DFT results

When a (10-10)-oriented rhombohedral BaLa₃ surface (R-3m) (10.8 Å thin film) is calculated with r2SCAN meta-GGA, the calculated VBM–CBM gap is 0.00 eV.
When a (010)-oriented orthorhombic MgRhSi₂ surface (Cmcm) (13.4 Å thin film) is calculated with GGA-PBEsol, the calculated VBM–CBM gap is 0.00 eV.
We ran HSE06 hybrid DFT on the (100) surface of VO2 (Cmcm) (8.4 Å film) (remark: doubtful) and found that its calculated VBM–CBM gap is 1.51 eV. Measurements on bulk VO2 (phase not stated) find a band gap of 0.67 eV (semiconducting state, below transition).
When MgHgZn2Te2Se2 (C2) is calculated with GW (G0W0 from r2SCAN), the calculated VBM–CBM gap is 2.01 eV.
When Cr2Pd2C (R-3m) is calculated with GGA-PBEsol, the calculated VBM–CBM gap is 0.00 eV.
When a (010)-oriented orthorhombic Pb₃CdSeTe₃ surface (Amm2) (22.0 Å thin film) is calculated with GGA-PBEsol (remark: doubtful: the gap is so narrow that the bands may be crossed or inverted), the calculated VBM–CBM gap is 0.12 eV.
When a (001)-oriented film of Au₃Cu₂ (t_film ≈ 13 Å, surface ∥ parent {111}_tet, Ag replacing the outermost Au) is calculated with r2SCAN meta-GGA, the calculated VBM–CBM gap is 0.00 eV.
We ran GGA-PBEsol on a (100)-oriented film of SrCo₂Ga₂ (~10 Å thick, outermost Ga replaced by Al) and found that its calculated VBM–CBM gap is 0.00 eV.
We ran HSE06 hybrid DFT on Ru8SiGe7 (R3) and found that its calculated VBM–CBM gap is 0.62 eV.
We ran HSEsol on a (001)-oriented orthorhombic Ti₄NiAl₇ surface (Immm) (18.0 Å thin film) and found that its calculated VBM–CBM gap is 0.00 eV.
We ran HSE06 hybrid DFT on Sc2TeSe (P63/mmc) and found that its calculated VBM–CBM gap is 0.00 eV.
When a (110)-oriented tetragonal SrMg₃La₂ surface (P4/mmm) (8.4 Å thin film) is calculated with HSE06 hybrid DFT, the calculated VBM–CBM gap is 0.00 eV.
When Ba4SbAsH2 (Imma) is calculated with HSE06 hybrid DFT, the calculated VBM–CBM gap is 1.26 eV.
When tetragonal zinc selenide (P4₂/mnm) is calculated with HSE06 hybrid DFT, the calculated VBM–CBM gap is 2.49 eV. In experiments on ZnSe (F-43m), the band gap is 2.67 eV (300 K, direct).
When a (110)-oriented monoclinic Bi₂Ge₂O₇ surface (C2/m) (17.0 Å thin film) is calculated with EV93, the calculated VBM–CBM gap is 2.62 eV.
We ran HSE06+D3(BJ) on Nb2ReWSe8 (Cm) and found that its calculated VBM–CBM gap is 0.00 eV.
When orthorhombic BeHg₂Te₃ (Cmc2₁) is calculated with r2SCAN+rVV10, the calculated VBM–CBM gap is 0.78 eV.
We ran B1WC on tetragonal Cd₄ZnSe₅ (I-4) and found that its calculated VBM–CBM gap is 1.46 eV.
We ran HSE06 hybrid DFT on monoclinic MgGa₂Se₂Te₂ (C2) and found that its calculated VBM–CBM gap is 2.34 eV.
We ran DFT-LDA on the (010) surface of TiCu2 (Cmcm) (4.5 Å film) and found that its calculated VBM–CBM gap is 0.00 eV.
We ran PBEsol+DMFT on orthorhombic RuNi₄ (Immm) and found that its calculated VBM–CBM gap is 0.00 eV.
When a (001)-oriented orthorhombic TlCdBr₃ surface (Pnma) (7.6 Å thin film) is calculated with HISS, the calculated VBM–CBM gap is 4.68 eV.
When tetragonal Sr₄SnS₅ (I4/m) is calculated with HSE06 hybrid DFT, the calculated VBM–CBM gap is 2.27 eV.
We ran HSE06 hybrid DFT on a (010)-oriented film of Mg₂Zn₃Al₂ (approximately 10 Å thick, indexed in the ordered unit cell, with Cd on the outermost Mg sites) and found that its calculated VBM–CBM gap is 0.00 eV.
When the (11-20) surface of Sn4SbP2 (R-3m) (10.2 Å film) is calculated with HSE06 hybrid DFT, the calculated VBM–CBM gap is 0.00 eV.
We ran PBEsol+DMFT on a (11-20)-oriented O3-sodium titanium disulfide surface (R-3m) (3.5 Å thin film) and found that its calculated VBM–CBM gap is 0.00 eV.
When BaMg2As2 (I4/mmm) is calculated with HISS+SOC, the calculated VBM–CBM gap is 1.31 eV.
We ran HSE06 hybrid DFT on a (100)-oriented tetragonal Ti₂WB₂ surface (P4/mbm) (9.0 Å thin film) and found that its calculated VBM–CBM gap is 0.00 eV.
When monoclinic CuI₂Br (P2₁/m) is calculated with r2SCAN meta-GGA, the calculated VBM–CBM gap is 0.63 eV.
When a (11-20)-oriented trigonal Hf₆CN₂ surface (P-31m) (8.3 Å thin film) is calculated with HISS, the calculated VBM–CBM gap is 0.00 eV.
When a (100)-oriented tetragonal MnGaGe surface (I4/mmm) (7.8 Å thin film) is calculated with HSE12s, the calculated VBM–CBM gap is 0.00 eV.
We ran rev-vdW-DF2 on anticotunnite lithium oxide and found that its calculated VBM–CBM gap is 5.87 eV. When Li2O (Fm-3m) is measured, the band gap is 8.0 eV.